First-principles data

rev-vdW-DF2 run on rhombohedral GeSiCSn (space group R3m, #160) finished: density of electronic states g(E) within roughly 0.2 eV on either side of the Fermi level = 0.194 states/eV per atom
DFT-PBEsol run on hexagonal Ru3Si2 (space group P-6m2, #187) finished: a-axis length = 4.013 Å, c = 5.169 Å, density = 8.277 g/cc, mean distance to the closest neighbouring atom = 2.412 Å
DFT-PBE run on Cd4SSe2Te (space group Pm), +1.5% uniaxial strain along [010] finished: a-axis length = 7.179 Å, lattice parameter b = 4.480 Å, c = 7.585 Å, density = 5.222 g/cc, mean distance to the closest neighbouring atom = 2.652 Å, d_min(Te–first shell) = 2.807 Å
MACE-MPA-0+D3(BJ) (machine-learned potential) run on MgZnCl4 (space group P2/m) (remark: without LO-TO splitting) finished: highest-frequency Γ mode without LO–TO splitting = 315 cm⁻¹
r2SCAN+rVV10 run on monoclinic SnGeSSe (space group Pm, #6), (001)-plane biaxial strain: +1.5% finished: a-axis length = 4.583 Å, lattice parameter b = 3.933 Å, c = 11.03 Å, density = 5.051 g/cc, mean distance to the closest neighbouring atom = 2.555 Å, d_min(S–first shell) = 2.430 Å
DFT-PBE run on rhombohedral ScGaO3 (space group R3c, #161) finished: density = 4.924 g/cc, mean distance to the closest neighbouring atom = 1.978 Å, a-axis length = 5.221 Å, c = 13.94 Å, average Sc-site bond length (6 nearest neighbors) = 2.129 Å
DFT-PBEsol run on ZrPb (space group Pm-3m), on the lattice of LiPb finished: mean distance to the closest neighbouring atom = 3.040 Å, average Zr-site bond length (8 nearest neighbors) = 3.040 Å
DFT-PBE run on rhombohedral ordered Mg0.6Zn0.4O (space group R-3m, #166), (0001)-plane biaxial strain: -4.5% finished: conduction-band effective mass = 0.34 m_e
PBE+U run on tetragonal ZnGa2Se4 (space group I-4, #82), using the CdGa2Se4 cell parameters finished: calculated minimum direct energy gap = 1.289 eV; vs observed: unstrained ZnGa2Se4 (I-4): band gap 2.47 eV (powder, 295 K, diffuse reflectance)
rev-vdW-DF2 run on orthorhombic ordered W0.25Mo0.75Te2 (space group Imm2, #44), at 3 GPa finished: hole effective mass mh* harmonically averaged over directions = 0.752 m_e
PBE+D3(BJ) run on trigonal Ga4TeSe2S (space group P3m1, #156) finished: calculated minimum direct energy gap = 0.554 eV
DFT-PBE run on hexagonal LuIr3B2 (space group P6/mmm, #191) finished: mean atomic volume = 13.4 Å^3/atom
DFT-PBE run on cubic MnPtNiIn (space group F-43m, #216) finished: density of electronic states g(E) within roughly 0.2 eV on either side of the Fermi level = 0.590 states/eV per atom, mean Fermi velocity ⟨vF⟩ = 5.403 10⁵ m/s, degree of spin polarisation around EF = -29.34 %, largest atomic spin magnetic moment = 3.691 μ_B
DFT-PBEsol run on ScInN2 (space group P4/mmm) (remark: without LO-TO splitting) finished: highest-frequency Γ mode without LO–TO splitting = 507 cm⁻¹
CHGNet 0.3.0 (machine-learned potential) run on orthorhombic TiMnO4 (space group Pmn21, #31) (remark: not the ground state) finished: lowest zone-center optical phonon frequency (negative if imaginary) = -85.23 cm⁻¹
DFT-PBE run on orthorhombic CaSn (space group Cmcm, #63) finished: formation energy per atom = -0.65 eV/atom; vs observed: formation enthalpy -38 kcal/mol (298 K)